Calculated properties

Task: estimate the SOGGA result for PbNb₂O₆ (C2/m, no. 12).
Answer: frequency of the lowest Γ-point optical mode (negative values denote imaginary frequencies) 55.97 cm-1

Task: estimate the HSEsol result for ZrSn2SSe5 (P3m1) (on the lattice of TiSn2SSe5).
Answer: computed min. direct gap 1.474 eV

Task: estimate the HSE06 result for Sr₂HfS₄ (Pbam, no. 55) (uniaxial [010] strain of +0.5%).
Answer: computed min. direct gap 2.445 eV

Task: estimate the r²SCAN result for Ra2Zn4AsP3 (Amm2) (remark: doubtful: the gap is so narrow that the bands may be inverted).
Answer: conduction-band effective mass 0.26 m_0

Task: estimate the PBEsol result for ordered Sn₀.₂₅Si₀.₇₅ (Pmmn, no. 59) (-0.75% biaxial strain parallel to (010)).
Answer: frequency of the lowest Γ-point optical mode (negative values denote imaginary frequencies) 67.26 cm-1

Task: estimate the r²SCAN result for BaCaPH (P6₃mc, no. 186).
Answer: mean atomic volume 27 Å^3/atom

Q: What does mBJ give for ZnAl2SnN4 (I-4)?
A: The harmonic average of the effective mass of holes over crystal directions is 0.816 m_0.

Task: estimate the PBEsol result for stannite-type CuMn2InSe4 (I-42m) (-0.75% biaxial strain in the (001) plane).
Answer: total magnetic moment per atom 0.0 μ_B/atom

Task: estimate the HSE06 result for CsSiSe3 (P-1).
Answer: computed min. direct gap 2.574 eV

Q: What does HSE06 give for galena (PbS) (Fm3̄m, no. 225) (uniaxial [110] strain of +1%)?
A: The computed VBM–CBM gap is 0.8 eV.
As measured, unstrained PbS (Fm-3m) has a band gap of 0.41 eV (bulk).

Task: estimate the r²SCAN result for CuAgAl₂Se₂Te₂ (P1, no. 1) (remark: without LO-TO splitting).
Answer: ω_max(Γ) 351 cm-1

Task: estimate the GAM result for YGaAl2N4 (Pmm2) (on the lattice of ScGaAl2N4).
Answer: total (electronic + ionic) dielectric constant 11

Task: estimate the PET-OMAD-S (machine-learned potential) result for ordered Ba₀.₇₅Ca₀.₂₅Te (Cmmm, no. 65).
Answer: frequency of the lowest Γ-point optical mode (negative values denote imaginary frequencies) 41.81 cm-1, directionally averaged lattice thermal conductivity κ_L at 300 K 3.040 W/(m·K) and direction-averaged lattice contribution to the thermal conductivity at 300 K with every element isotopically pure 3.065 W/(m·K)

Task: estimate the PET-OMAD-S (machine-learned potential) result for YIrAl₄Si₂ (P4/mmm, no. 123) (remark: without LO-TO splitting).
Answer: ω_max(Γ) 478 cm-1

Task: estimate the PBEsol result for C₃GeSi₆ (R3m, no. 160).
Answer: ΔE_f 0.3 eV/atom

Task: estimate the sX-LDA result for CdLuAsS (R3m, no. 160).
Answer: computed VBM–CBM gap 1.2 eV

Q: What does PBEsol give for GeO2 (I4/m) (remark: without LO-TO splitting)?
A: The ω_max(Γ) is 799 cm-1.
Experimentally, GeO2 (rutile-type, P42/mnm) has a highest zone-centre phonon of 873 cm⁻¹ (300 K, micro-Raman spectroscopy).

Q: What does LDA give for V₃Mo₃Al₂C₄ (P3m1, no. 156) (with the lattice vectors of Ta₃Mo₃Al₂C₄)?
A: The D(E) averaged from about 0.4 eV below to about 0.4 eV above E_F is 0.764 states/eV per atom.

Task: estimate the PET-OMat-S (machine-learned potential) result for ordered MoAs₀.₄P₀.₆ (P6̄m2, no. 187).
Answer: elastic stiffness constant C44 161.2 GPa, Hill-averaged Poisson ratio 0.239, longitudinal wave velocity of the polycrystalline aggregate 6.784 km/s, polycrystalline transverse sound velocity 3.974 km/s and θ_D^el 529.7 K

Task: estimate the HSE06+D3 result for F (R3̄m, no. 166) (4.5 GPa) (remark: without LO-TO splitting).
Answer: ω_max(Γ) 1112 cm-1

Q: What does PBEsol give for Y₂Rh₃Zn (R3̄m, no. 166)?
A: The ρ_0λ within the basal plane is 14.45 10⁻¹⁶ Ω m², the ρλ along the c-axis is 11.48 10⁻¹⁶ Ω m², the Hill-averaged Poisson ratio is 0.345, the longitudinal wave velocity of the polycrystalline aggregate is 4.891 km/s, the polycrystalline transverse sound velocity is 2.378 km/s and the θ_D^el is 308.2 K.

Q: What does MACE-MPA-0 (machine-learned potential) give for RbNa₂P (Fm3̄m, no. 225)?
A: The bulk modulus K is 27 GPa.

Task: estimate the rVV10 result for ordered W₀.₅Mo₀.₅Se₂ (Cm, no. 8) (remark: without LO-TO splitting).
Answer: ω_max(Γ) 317 cm-1

Q: What does PBEsol give for SnZn4Te5 (Imm2)?
A: The mean atomic volume is 30 Å^3/atom.

Task: estimate the r²SCAN result for Cd₄LaY (F4̄3m, no. 216).
Answer: D(E) averaged from about 0.2 eV below to about 0.2 eV above E_F 0.754 states/eV per atom

Q: What does sX-LDA give for CuF₃ (P6₃22, no. 182) (-1% biaxial strain parallel to (101̄0))?
A: The computed min. direct gap is 0.335 eV.

Task: estimate the GFN1-xTB (tight binding) result for Ge (P21/m).
Answer: D(E) averaged from about 0.2 eV below to about 0.2 eV above E_F 0.029 states/eV per atom

Task: estimate the HSE06 result for wurtzite-kesterite Ag₂ZnSnS₄ (+0.75% biaxial strain parallel to (001)).
Answer: computed min. direct gap 1.819 eV, strain energy per atom 0.688 meV per atom and mean in-plane normal stress in the tension-positive convention 0.632 GPa

Task: estimate the LDA result for B₇P₂Bi₃Sb₂ (R3m, no. 160) (5 GPa) (remark: doubtful: the gap is so narrow that the bands may be crossed or inverted).
Answer: computed min. direct gap 0.265 eV

Task: estimate the r²SCAN result for LaWN₃ (Pmc2₁, no. 26).
Answer: mean atomic volume 13 Å^3/atom

Q: What does HSEsol give for NiCuAl2 (I-4m2)?
A: The mean atomic volume is 12 Å^3/atom.

Q: What does GW (G₀W₀@PBE) give for Zn3S2Se (P3m1)?
A: The computed min. direct gap is 2.703 eV.